crystal & system & theory & cell volume per atom [A^3/atom] & experiment \\
\hline
anti-K2NiF4-type Ca₄Sb₂O & -1% biaxial strain in the (001) plane & PBE+D4 & 25.1 & unstrained Ca4Sb2O (I4/mmm): volume = 25.53 Å³/atom (diffraction) \\